Calculated properties

DFT (PBEsol) run on Al2As5In5P2 in R3m, #160, uniaxial strain ε = +2% along [0001] finished: mean transverse strain = -0.437 %
DFT (PBE) run on V6RuGe in Pm-3 finished: density = 7.317 g/cm³, mean distance to the nearest neighbour = 2.439 Å, lattice constant a = 4.774 Å, mean distance from the Ru site to its 12 nearest neighbours = 2.663 Å
PBEsol+D3(BJ) run on In in Pm-3m finished: volume = 25.7 Å³ per atom [experiment: In (I4/mmm): volume = 26.14 Å³/atom (diffraction)]
PBE+D3(BJ) run on ReSe8W3 in Pmm2, #25 finished: density of states within about 0.4 eV of the Fermi level = 0.211 states/eV per atom
DFT (PBE) run on Mg2Se3TeZn2 in Fmm2, #42, (001) plane strained biaxially by -1.5% finished: mean electron effective mass = 0.14 electron masses
GW (G0W0@PBEsol) run on Al2O3 in R-3, #148 finished: calculated band gap = 8.48 eV [experiment: Al2O3 (α (corundum), R-3c): band gap = 9.0 eV (approximate value)]
WC run on CdN2Zr in R-3m, #166 finished: formation energy = -1.04 eV per atom
DFT (PBEsol) run on CMoSnTa in Pmm2, #25 finished: formation energy = 0.83 eV per atom
HSEsol run on AlAsInP in P3m1, #156, at the lattice parameters of InGaPAs finished: calculated band gap = 1.28 eV
DFT (PBE) run on CMoNTi in P3m1, #156, uniaxial strain ε = -1% along [0001] finished: calculated band gap = 0.00 eV
MACE-MPA-0 (machine-learned potential) run on 24R-CSi, (0001) plane strained biaxially by +2% finished: energy relative to the unstrained cell = 14.68 meV/atom, mean in-plane stress, positive in tension = 10.78 GPa
LAK run on C3Pb2Si3Sn2 in R3m, #160 (remark: doubtful: it includes the strain energy of another functional's geometry) finished: formation energy = 0.54 eV per atom
DFT (PBEsol) run on Co6TaTi in P4/mmm, #123, under +1.12% shear between [110] and [001] finished: density of states within about 0.2 eV of the Fermi level = 1.070 states/eV per atom
DFT (PBEsol) run on gamma-O8P2Zn3 in P21/c, #14 finished: shortest distance from Zn to its first shell of neighbours = 1.935 Å, longest distance from Zn to its first shell of neighbours = 2.225 Å
PBE+U run on CrCuGeO4 in P6222, #180 finished: largest spin moment on one atom = 3.340 μB
PET-OMat-S (machine-learned potential) run on Hg2STe in P3m1, +1% biaxial strain in the (0001) plane, other dimensions held finished: lowest optical phonon at the zone centre (negative if imaginary) = 18.43 cm⁻¹
DFT (PBEsol) run on HfFeGe in P-62m, -3% biaxial strain in the (10-10) plane, other dimensions held finished: mean distance to the nearest neighbour = 2.455 Å, shortest distance from Fe to its first shell of neighbours = 2.337 Å, longest distance from Fe to its first shell of neighbours = 2.932 Å
MACE-MPA-0 (machine-learned potential) run on Ge2TaTi in Pmm2, #25, (100) plane strained biaxially by -2% finished: energy relative to the unstrained cell = 4.756 meV/atom, mean in-plane stress, positive in tension = -1.944 GPa
r²SCAN+D3(BJ) run on TiRu2Al in P4/mmm finished: lowest optical phonon at the zone centre (negative if imaginary) = 161.9 cm⁻¹
PET-MAD-S 1.6 (machine-learned potential) run on AlAs2Ga in Cm, #8, Cm-ordered finished: volume = 22.9 Å³ per atom
DFT (PBEsol) run on Mg2TiGeO6 in R3, +0.8% uniaxial strain along [0001] finished: mean electron effective mass = 1.35 electron masses
r2SCAN meta-GGA run on CdCu2O4Sn in P-3m1, #164, (11-20) plane strained biaxially by +0.8% finished: volume = 14.6 Å³ per atom
DFT (PBEsol) run on MoS4Sn in P-4m2, #115 finished: density of states within about 0.2 eV of the Fermi level = 0.797 states/eV per atom
r2SCAN meta-GGA run on Li2NbO6Os in R3, #146 (remark: doubtful: it includes the strain energy of another functional's geometry) finished: formation energy = -2.14 eV per atom